Simulation summary

When rhombohedral URbF6 in R-3 is calculated with PBEsol, the density is 5.177 g/cm^3, the mean distance to the closest neighbouring atom is 2.183 Å, the length of lattice vector a is 7.784 Å, the unit cell dimension c is 8.023 Å and the avg. NN distance at the Rb site (12 neighbors) is 3.083 Å.

When tetragonal AuZnBa6 in I4/mmm is calculated with r2SCAN, the density is 4.693 g/cm^3, the mean distance to the closest neighbouring atom is 3.642 Å, the length of lattice vector a is 5.854 Å, the unit cell dimension c is 22.43 Å and the avg. NN distance at the Zn site (8 neighbors) is 3.476 Å.

We ran r2SCAN on tetragonal Li3SbSe4 in I4/mmm and found that its density is 4.627 g/cm^3, its mean distance to the closest neighbouring atom is 2.687 Å, its length of lattice vector a is 5.495 Å, its unit cell dimension c is 10.90 Å and its mean first-shell distance ⟨R⟩ for the Se site is 2.732 Å.

We ran r2SCAN on tetragonal RuSc4 in I4/m and found that its density is 4.293 g/cm^3, its mean distance to the closest neighbouring atom is 2.753 Å, its length of lattice vector a is 8.139 Å, its unit cell dimension c is 3.281 Å and its avg. NN distance at the Ru site (8 neighbors) is 2.753 Å.

When cubic CdNi4Hf in F-43m is calculated with r2SCAN, the density is 11.07 g/cm^3, the mean distance to the closest neighbouring atom is 2.540 Å, the length of lattice vector a is 6.807 Å and the avg. NN distance at the Cd site (16 neighbors) is 2.853 Å.

When monoclinic Pd5Ni2 in C2/m is calculated with r2SCAN, the density is 11.07 g/cm^3, the mean distance to the closest neighbouring atom is 2.624 Å, the length of lattice vector a is 8.438 Å, the cell parameter along the b axis is 3.847 Å, the unit cell dimension c is 6.083 Å and the β (conventional cell) is 99.27 °.

When ScAlPAs in I41md is calculated with r2SCAN, the density is 3.956 g/cm^3, the mean distance to the closest neighbouring atom is 2.507 Å, the length of lattice vector a is 5.362 Å, the unit cell dimension c is 10.38 Å and the avg. NN distance at the Sc site (5 neighbors) is 2.671 Å.

We ran r2SCAN on tetragonal GeC in P-4m2 and found that its density is 5.623 g/cm^3, its mean distance to the closest neighbouring atom is 1.907 Å, its length of lattice vector a is 3.217 Å, its unit cell dimension c is 9.662 Å and its avg. NN distance at the Ge site (2 neighbors) is 1.964 Å.

When monoclinic WCaAs3 in C2/m is calculated with r2SCAN, the density is 5.883 g/cm^3, the mean distance to the closest neighbouring atom is 2.564 Å, the length of lattice vector a is 16.16 Å, the cell parameter along the b axis is 4.375 Å, the unit cell dimension c is 7.436 Å and the β (conventional cell) is 105.5 °.

We ran r2SCAN on Ba2Au4InSi3 in P-4m2 and found that its density is 9.335 g/cm^3, its mean distance to the closest neighbouring atom is 2.784 Å, its length of lattice vector a is 4.570 Å, its unit cell dimension c is 10.75 Å and its mean first-shell distance ⟨R⟩ for the Au site is 2.674 Å.

We ran PBEsol on tetragonal IrMn5 in P4/mmm (remark: doubtful) and found that its density is 11.01 g/cm^3, its mean distance to the closest neighbouring atom is 2.444 Å, its length of lattice vector a is 2.937 Å, its unit cell dimension c is 8.161 Å and its mean first-shell distance ⟨R⟩ for the Mn site is 2.542 Å.

When tetragonal ZrHf2GeO8 in P-42m is calculated with r2SCAN, the density is 8.439 g/cm^3, the mean distance to the closest neighbouring atom is 1.952 Å, the length of lattice vector a is 5.029 Å, the unit cell dimension c is 5.048 Å and the avg. NN distance at the Ge site (4 neighbors) is 1.786 Å.

When rhombohedral Zn17Ce2 in R-3m is calculated with PBEsol, the density is 7.817 g/cm^3, the mean distance to the closest neighbouring atom is 2.605 Å, the length of lattice vector a is 8.875 Å, the unit cell dimension c is 13.00 Å and the avg. NN distance at the Ce site (19 neighbors) is 3.253 Å. Experimentally, it has a = 9.091, c = 13.285 Å (diffraction).

We ran HSE06 on cubic IrNbSi in F-43m and found that its density is 10.15 g/cm^3, its mean distance to the closest neighbouring atom is 2.553 Å, its length of lattice vector a is 5.895 Å and its avg. NN distance at the Si site (4 neighbors) is 2.553 Å.

When Sc2AuIn8 in P4/mmm is calculated with r2SCAN, the density is 7.877 g/cm^3, the mean distance to the closest neighbouring atom is 3.002 Å, the length of lattice vector a is 4.639 Å, the unit cell dimension c is 11.81 Å and the avg. NN distance at the Au site (8 neighbors) is 2.826 Å.

We ran r2SCAN on tetragonal Cu9Pd2Pt in I4/mmm (I4/mmm-ordered, unlike-pair fraction 67%) and found that its density is 10.87 g/cm^3, its mean distance to the closest neighbouring atom is 2.600 Å, its length of lattice vector a is 5.204 Å and its unit cell dimension c is 22.11 Å.